crystal	symmetry	case	lab value	functional	result
Co5B2P	I4/mcm	-	-	PBE	volume 9.1 Å³/atom
alpha-PbO2-type titanium dioxide	-	ε_[001] = -0.5%, uniaxial	-	rigid-ion Morse (force field)	lowest optical phonon at the zone centre (negative if imaginary) 220.8 cm⁻¹
InB5AsSb5	Cm	-	-	PBE	volume 20.0 Å³/atom
Na4Ni2O5	Fddd	-	-	r2SCAN	net magnetic moment 0.00 μB/atom
wurtzite MgO	P63mc	-3% biaxial strain in the (11-20) plane	unstrained MgO (Fm-3m): volume 9.28 Å³/atom (77 K, diffraction)	rigid-ion Morse (force field)	volume 11.8 Å³/atom
InAlS3	P63/mmc	-	-	AM05	hole mass (harmonic mean over directions) 0.782 m_e
RbMg4ScAs4	P2/m	+3% biaxial strain in the (001) plane, other dimensions held	-	PBE	calculated smallest direct gap 0.550 eV
GaAlNP	P3m1	-3% (10-10) biaxial strain	-	LDA	energy relative to the unstrained cell 20.66 meV/atom; mean in-plane stress, positive in tension -7.475 GPa